As measured, Li2SnF6 (P-31m) has a = 4.95, c = 4.56 Å (α, Li2ZrF6 type, low-temperature phase). We ran r2SCAN on lithium hexafluorostannate (P-31m) and found that its cell parameter a is 4.924 angstrom, its c is 4.554 angstrom, its theoretical density is 4.282 g/cm^3 and its average nearest-neighbor distance ⟨dNN⟩ is 1.985 angstrom.
We ran r2SCAN on cobalt iridium fluoride (CoIrF6) (R-3) (at 3 GPa) and found that its cell parameter a is 4.849 angstrom, its c is 13.59 angstrom, its theoretical density is 6.576 g/cm^3 and its average nearest-neighbor distance ⟨dNN⟩ is 1.955 angstrom.
When La4N2O3 (C2/m) is calculated with r2SCAN, the cell parameter a is 12.21 angstrom, the b-axis lattice constant is 3.697 angstrom, the c is 9.391 angstrom, the theoretical density is 6.022 g/cm^3, the average nearest-neighbor distance ⟨dNN⟩ is 2.405 angstrom and the angle β between the conventional lattice vectors a and c is 124.7 °.
Experimentally, NaGdSe2 (R-3m) has a = 4.166, c = 20.82 Å (α-NaFeO2 type, hexagonal axes). When sodium gadolinium selenide (NaGdSe2) (R-3m) is calculated with PBEsol, the cell parameter a is 4.132 angstrom, the c is 20.62 angstrom, the theoretical density is 5.527 g/cm^3 and the average nearest-neighbor distance ⟨dNN⟩ is 2.905 angstrom.
When IrW (Pmma) is measured, a = 4.452, b = 2.76, c = 4.811 Å (diffraction, on the paper's own axes). When B19 IrW (+0.75% biaxial strain in the (100) plane) is calculated with r2SCAN, the cell parameter a is 4.436 angstrom, the b-axis lattice constant is 2.787 angstrom, the c is 4.863 angstrom, the theoretical density is 20.78 g/cm^3, the average nearest-neighbor distance ⟨dNN⟩ is 2.719 angstrom and the minimum distance from Ir to its nearest neighbors is 2.719 angstrom.
We ran r2SCAN on the Co-Ag-Al compound Co2AgAl (P3m1) (+1% uniaxial strain along [1-100]) and found that its cell parameter a is 2.728 angstrom, its c is 8.416 angstrom, its theoretical density is 7.793 g/cm^3, its average nearest-neighbor distance ⟨dNN⟩ is 2.513 angstrom, its minimum distance from Ag to its nearest neighbors is 2.699 angstrom and its first-shell Ag bond distance (max.) is 2.800 angstrom.
When Al2PSb (R3m) (at 1 GPa) is calculated with r2SCAN, the cell parameter a is 4.093 angstrom, the c is 20.19 angstrom, the theoretical density is 3.516 g/cm^3, the average nearest-neighbor distance ⟨dNN⟩ is 2.441 angstrom, the minimum distance from Sb to its nearest neighbors is 2.582 angstrom and the first-shell Sb bond distance (max.) is 2.649 angstrom.
When YMnCo4 (F-43m) is calculated with PBEsol, the cell parameter a is 6.838 angstrom, the theoretical density is 7.886 g/cm^3 and the average nearest-neighbor distance ⟨dNN⟩ is 2.544 angstrom.